DFT results

Q: What does PBE give for NbFe2Ge2 (space group Pbcm)?
A: The net spin moment is 0.58 μB/atom.

Task: estimate the r2SCAN0 result for GdNaO2 (space group I41/amd) ((001) in-plane biaxial strain of +3%).
Answer: net spin moment 1.75 μB/atom

Q: What does revPBE give for CoSe (space group P63/mmc) (keeping the TiSe lattice)?
A: The net spin moment is 0.76 μB/atom.

Q: What does PW91 give for CaMn3V4O12 (space group Im-3)?
A: The net spin moment is 0.95 μB/atom.

Task: estimate the PBEsol result for Mn2NiAgSb2 (space group R3m).
Answer: net spin moment 1.47 μB/atom

Task: estimate the SCAN result for Ni2FeMn (space group Pmm2) (-3.6% axial strain along [100] at fixed cross-section) (remark: doubtful: the result may owe much to the strain of another method's geometry).
Answer: net spin moment 1.70 μB/atom

Task: estimate the PBE result for LuFeGe (space group Pnma).
Answer: net spin moment 0.00 μB/atom

Q: What does RPBE give for NbTiCrN3 (space group P-3m1) (+3.6% axial strain along [0001] at fixed cross-section)?
A: The net spin moment is 0.39 μB/atom.

Task: estimate the LDA result for AlGdO3 (space group P3m1) (keeping the GdScO3 lattice).
Answer: net spin moment 1.40 μB/atom

Task: estimate the PBE result for CoFe5Mn (space group Cm) ((100) in-plane biaxial strain of +1.5%, no out-of-plane cell relaxation).
Answer: net spin moment 2.19 μB/atom

Experiment gives Cs2CuCl4 (I4/mmm) a saturation moment per atom of 0.1557 μB (tetragonal layered, in the basal plane, 2 K, SQUID magnetization).
Task: estimate the PBEsol result for Cs2CuCl4 (space group I4/mmm).
Answer: net spin moment 0.08 μB/atom

Task: estimate the PBE+U result for CrRb3Si2O7 (space group C2/c).
Answer: net spin moment 0.23 μB/atom